Calculated properties

Compound & Symmetry & Case & Method & Remark & Result & observed \\
\hline
ordered Sc$_{0.5}$In$_{0.25}$Ga$_{0.25}$N & P2/m, no. 10 & - & DFT-PBEsol & - & a-axis lattice constant 5.379 angstrom; lattice constant b 3.190 angstrom; lattice parameter c 5.518 angstrom; crystallographic density D$_{x}$ 6.161 g/cm^3; average nearest-neighbor distance ⟨d$_{NN}$⟩ 2.211 angstrom; angle between the a and c axes of the conventional cell 109.8 degrees & - \\
Ti8Si5Ge3 & P2/m & +1% uniaxial strain along [001] & PET-OMAD-S (machine-learned potential) & doubtful & cell volume per atom 14.7 Å³/atom & - \\
GaLiAsCl & I2$_{1}$2$_{1}$2$_{1}$, no. 24 & at 6 GPa & DFT-PBE & - & min. optical phonon freq. at Γ (imag. as negative) 77.87 1/cm & - \\
GaZnS$_{2}$Cl & P2/m, no. 10 & at 4.5 GPa & DFT-PBE & - & a-axis lattice constant 3.858 angstrom; lattice constant b 3.462 angstrom; lattice parameter c 7.348 angstrom; crystallographic density D$_{x}$ 4.044 g/cm^3; average nearest-neighbor distance ⟨d$_{NN}$⟩ 2.371 angstrom; shortest Cl nearest-neighbour distance 2.592 angstrom & - \\
Nb$_{3}$Ta$_{2}$CN$_{4}$ & P3m1, no. 156 & - & DFT-PBE & - & average DOS within approximately ±0.2 eV of the Fermi level 0.297 states/eV per atom & - \\
β-HGaO$_{2}$ & Pmn2$_{1}$, no. 31 & +2% biaxial strain in the (001) plane & DFT-r2SCAN & - & a-axis lattice constant 3.017 angstrom; lattice constant b 4.433 angstrom; lattice parameter c 4.843 angstrom; crystallographic density D$_{x}$ 5.267 g/cm^3; average nearest-neighbor distance ⟨d$_{NN}$⟩ 1.397 angstrom; shortest Ga nearest-neighbour distance 1.936 angstrom & unstrained HGaO2 (orthorhombic, Pnma): density 5.23 g/cm³ (298 K) \\
TiMoHf$_{2}$O$_{8}$ & P-42m, no. 111 & - & DFT-PBE & doubtful: it includes the strain energy of another functional's geometry & enthalpy of formation -2.83 eV/atom & - \\
ordered Ba$_{1.5}$Sr$_{0.5}$ZrPbO$_{6}$ & I4mm, no. 107 & - & DFT-PBE & doubtful: it includes the strain energy of another functional's geometry & enthalpy of formation -2.46 eV/atom & - \\
SnPbLi$_{2}$ & P4/mmm, no. 123 & - & DFT-PBE & without LO-TO splitting & maximum zone-center phonon frequency (no LO-TO splitting) 279 1/cm & - \\
AlB3N2As2 & Pmm2 & at 2 GPa & DFT (LDA) & - & average electron effective mass 0.41 m_e & - \\
Pb$_{3}$SnTeSe$_{3}$ & Cm, no. 8 & - & DFT-PBEsol & without LO-TO splitting & maximum zone-center phonon frequency (no LO-TO splitting) 105 1/cm & - \\
Al$_{2}$In$_{3}$BN$_{6}$ & P31m, no. 157 & - & DFT-PBEsol & - & average electron effective mass 0.15 m_e & - \\
WNbO$_{4}$ & Cmmm, no. 65 & +1% biaxial strain in the (001) plane & DFT-PBE & without LO-TO splitting & maximum zone-center phonon frequency (no LO-TO splitting) 639 1/cm & - \\
YLuO3 & R32 & - & MACE-MPA-0+D3(BJ) (machine-learned potential) & - & G$_{Hill}$ 69.56 GPa; Young's modulus E in the Hill approximation 180.6 GPa; C11 270.4 GPa; C12 134.6 GPa; C13 93.01 GPa; C33 193.9 GPa & - \\
Cd$_{3}$Pd & Pm-3m, no. 221 & - & DFT-PBEsol & without LO-TO splitting & maximum zone-center phonon frequency (no LO-TO splitting) 159 1/cm & - \\
CdSr$_{3}$F$_{8}$ & Pm-3m, no. 221 & - & DFT-PBE & - & min. optical phonon freq. at Γ (imag. as negative) -65.69 1/cm; average ε$_{∞}$ 2.352; long-wavelength index of refraction (isotropic average) 1.534; signed birefringence (n$_{ε}$ − n$_{ω}$) 0.000 & - \\
SZO (SrZrO$_{3}$) & Amm2, no. 38 & - & DFT-PBEsol & - & crystallographic density D$_{x}$ 5.321 g/cm^3; average nearest-neighbor distance ⟨d$_{NN}$⟩ 2.145 angstrom; a-axis lattice constant 4.120 angstrom; lattice constant b 5.826 angstrom; lattice parameter c 5.899 angstrom; ⟨d$_{NN}$⟩ (Sr site, 5-fold coordination) 2.705 angstrom & SrZrO3 (Pnma): density 5.48 g/cm³ \\
delafossite copper indium oxide & R-3m, no. 166 & +0.75% biaxial strain in the (11-20) plane & PET-OMAD-S (machine-learned potential) & without LO-TO splitting & maximum zone-center phonon frequency (no LO-TO splitting) 638 1/cm & unstrained CuInO2 (3-layer polytype, R-3m): highest zone-centre phonon 678 cm⁻¹ (powder, Raman) \\
PbAgPt & Imma, no. 74 & - & PET-OMAD-S (machine-learned potential) & doubtful: it relaxed to a cell whose proportions differ from the given one's by over 8%; without LO-TO splitting & maximum zone-center phonon frequency (no LO-TO splitting) 221 1/cm & - \\
wurtzite cadmium(II) oxide & - & - & DFT-r2SCAN & - & a-axis lattice constant 3.666 angstrom; lattice parameter c 5.661 angstrom; crystallographic density D$_{x}$ 6.473 g/cm^3; average nearest-neighbor distance ⟨d$_{NN}$⟩ 2.200 angstrom & CdO (Fm-3m): density 8.3 g/cm³ \\
ordered Ge$_{0.25}$Si$_{0.75}$O$_{2}$ & C2/m, no. 12 & +1.5% biaxial strain in the (100) plane & DFT-PBE & doubtful & energy relative to the unstrained structure 5.805 meV per atom & - \\
TiZrNbO$_{6}$ & P3m1, no. 156 & - & SevenNet-0 (machine-learned potential) & - & min. optical phonon freq. at Γ (imag. as negative) 94.16 1/cm & - \\
ordered Mg$_{0.5}$Zn$_{0.5}$O & P3m1, no. 156 & - & revPBE & - & min. optical phonon freq. at Γ (imag. as negative) 127.0 1/cm & - \\
PtFe2O4 & Imma & - & DFT-r2SCAN & - & magnetic moment 0.01 μB per atom & - \\
Fe6PdNi & P4/mmm & -4.5% biaxial strain in the (001) plane & DFT-r2SCAN & - & average DOS within approximately ±0.2 eV of the Fermi level 0.810 states/eV per atom; spin polarisation in the vicinity of the Fermi level -67.18 %; maximum spin magnetic moment on a single atom 2.912 Bohr magnetons & - \\
PbNa & Pm-3m, no. 221 & - & DFT-PBEsol & - & enthalpy of formation -0.12 eV/atom & PbNa (I41/acd): formation enthalpy -11 kcal/mol (298 K) \\
B$_{2}$AsSb & P-4m2, no. 115 & -1% biaxial strain in the (001) plane & DFT-r2SCAN & - & energy relative to the unstrained structure 2.693 meV per atom; average in-plane stress (tensile positive) -2.713 GPa & - \\
ZnHgCdSe$_{3}$ & Cm, no. 8 & - & Stillinger-Weber (force field) & - & G$_{Hill}$ 25.31 GPa; Young's modulus E in the Hill approximation 66.07 GPa; ν$_{VRH}$ 0.305; longitudinal sound velocity v$_{l}$ (polycrystalline) 3.717 km/s; transverse acoustic velocity v$_{T}$ in polycrystalline form 1.969 km/s; θ$_{D}$ from elastic constants 220.9 K & - \\
Bi$_{2}$SnPb & P3m1, no. 156 & - & DFT (LDA) & doubtful & ⟨v$_{F}$⟩ 5.729 10⁵ m/s & - \\
KRbS$_{3}$ & Cmc2$_{1}$, no. 36 & +3% uniaxial strain along [001] & DFT (LDA) & - & computed energy gap 1.12 eV & - \\
AlCuMo$_{3}$Nb$_{3}$ & R3, no. 146 & - & MACE-MPA-0 (machine-learned potential) & - & enthalpy of formation -0.10 eV/atom & - \\
Sn$_{8}$AuPd & C222, no. 21 & +0.75% biaxial strain in the (001) plane & DFT-PBE & - & energy relative to the unstrained structure 0.613 meV per atom; average in-plane stress (tensile positive) 0.623 GPa & - \\